DFT results

demicheleite-(Cl) (bismuth thiochloride) by SCAN => volume 26 Å³/atom; vs experiment: volume = 25.33 Å³/atom (diffraction)
Bi2MnTe4 (R-3m) by PBE0 => elastic constant C33 12.4 GPa, elastic constant C44 6.9 GPa, elastic constant C66 21.7 GPa
Ru4LaP12 (Im-3, #204) by LDA => volume 15 Å³/atom
CdYCsSe3 (Cmcm, #63) by BLYP => calculated band gap 2.0 eV; vs experiment: optical gap = 2.54 eV (for light along the 11.1 Å axis, at an unstated temperature, by optical absorption, on a single crystal)
delta-yttrium(II) hydride by MS2 => lattice constant a 5.188 Å; vs experiment: a = 5.2 Å (fcc (beta phase, fluorite type), 300 K, quoted from earlier experiments)
alpha-calcium dihydride by vdW-DF2 => volume 12 Å³/atom; vs experiment: volume = 12.25 Å³/atom (150 K, diffraction)
L21 MnCo2Si by PBE => net magnetic moment 1.2 μB/atom; vs experiment: saturation moment per atom = 1.268 μB (L2_1 full Heusler, 4 K, neutron diffraction)
PbPt (P6_3/mmc, #194) by PET-OMat (a learned potential that was trained on PBE), at its own relaxed structure and not DFT's => volume 23 Å³/atom; vs experiment: volume = 21.49 Å³/atom (diffraction)
LBO (LBO) (Pna2_1, #33) by HSE06+D3 => formation energy -2.5 eV/atom; vs experiment: formation enthalpy = -2335.9 kJ/mol (orthorhombic, 298 K)
cubic Sc2O3 (Ia-3) by HSE06 => electronic permittivity 3.91; vs experiment: electronic permittivity = 4 (square of refractive index)
α-tristrontium phosphate by r2SCAN+rVV10 => isotropic shear modulus 54.2 GPa, isotropic Young's modulus 138 GPa, isotropic Poisson's ratio 0.276, elastic constant C11 169 GPa, elastic constant C12 67.5 GPa, elastic constant C13 59.2 GPa
CaCu5-type lanthanum pentanickel by r²SCAN => isotropic shear modulus 62.2 GPa, isotropic Young's modulus 164 GPa, isotropic Poisson's ratio 0.314, elastic constant C11 215 GPa, elastic constant C12 114 GPa, elastic constant C13 96.4 GPa; vs experiment: shear modulus = 55.5 GPa (single crystal), Young's modulus = 162.8 GPa (0 K, resonant ultrasound), Poisson's ratio = 0.31 (ultrasound), C11 = 190 GPa (hexagonal), C12 = 96.9 GPa (hexagonal), C13 = 84.8 GPa (hexagonal)
pyrochlore silver metaantimonate by r²SCAN => cohesive energy 3.91 eV per atom
full-Heusler SnHfNi2 by B3LYP => volume 16 Å³/atom; vs experiment: volume = 15.19 Å³/atom (diffraction)
CdMoTeO6 (cadmium telluromolybdate) (P-42_1m, #113), cell and ions relaxed in r2SCAN+rVV10 by QSGW with the vertex => calculated band gap 5.4 eV; vs experiment: band gap = 3.59 eV (tetragonal)
cubic cobalt diselenide (Pa-3, #205) by AM05 => lattice constant a 5.727 Å; vs experiment: a = 5.859 Å
CaAlSiN3 (calcium aluminum silicon nitride) (Cc, #9) by r2SCAN0 => lattice constant a 9.810 Å, lattice constant b 5.623 Å, lattice constant c 5.017 Å, cell angle β 90.13 degrees
half-Heusler LiCdP (F-43m) by revPBE => formation energy -0.5 eV/atom
clathrate-I Cu3Ba4Ge20 by r2SCANh => formation energy -0.3 eV/atom
α-molybdic anhydride (Pnma, #62) by PBEsol (remark: the highest of several in any direction) => LO phonon at Γ 1039 cm⁻¹
Fe2MnSi (Fm-3m) by revPBE+D3 (remark: in its own antiferromagnetic order) => net magnetic moment 0.0 μB/atom; vs experiment: saturation moment per atom = 0.44 μB (L21, spontaneous magnetisation at 4.2 or 5 K)
alpha-zirconium monosilicide (Pnma, #62) by vdW-DF-cx => formation energy -1.0 eV/atom; vs experiment: formation enthalpy = -37 kcal/mol (FeB type, 298 K)
NaCl-type calcium monotelluride by vdW-DF2 => isotropic shear modulus 23.5 GPa, isotropic Young's modulus 57.6 GPa, isotropic Poisson's ratio 0.227, elastic constant C11 76.3 GPa, elastic constant C12 14.7 GPa, elastic constant C13 14.7 GPa
hausmannite (manganomanganic oxide) by LDA => isotropic shear modulus 40.8 GPa, isotropic Young's modulus 116 GPa, isotropic Poisson's ratio 0.415, elastic constant C11 289 GPa, elastic constant C12 196 GPa, elastic constant C13 196 GPa
hcp lutecium by OFR2 => longitudinal speed of sound 3.05 km/s, transverse speed of sound 1.84 km/s, Debye temperature 199 K; vs experiment: longitudinal speed of sound = 2.765 km/s (293 K), transverse speed of sound = 1.574 km/s (293 K), Debye temperature = 183 K (calorimetric)
spinel trinickel tetrasulfide by BEEF-vdW => net magnetic moment 0.0 μB/atom
rhombohedral dibismuth tritelluride by r2SCAN+D3 => lattice constant a 4.392 Å, lattice constant c 31.475 Å; vs experiment: a = 4.383, c = 30.487 Å (293 K, maximum-melting composition, slightly Bi-rich)
A15 Zr3Au (Pm-3n) by SCAN => volume 21 Å³/atom; vs experiment: volume = 20.64 Å³/atom (diffraction)
scheelite-type barium tungsten oxide by PBE0 => static dielectric constant 9; vs experiment: static permittivity = 8.1 (scheelite, ceramic, at microwave frequency)
La3Te4 (I-43d, #220) by revPBE+D3 => lattice constant a 9.499 Å; vs experiment: a = 9.619 Å (diffraction)
Pt3Co (Pm-3m, #221) by vdW-DF2 => elastic constant C33 214 GPa, elastic constant C44 68.0 GPa, elastic constant C66 68.0 GPa; vs experiment: C44 = 102 GPa (L12 ordered (Cu3Au type), single crystal, 300 K, inelastic neutron scattering)
zinc-blende ZnSe (F-43m), on the r2SCAN structure by HISS => calculated band gap 2.9 eV; vs experiment: band gap = 2.7 eV (p-type)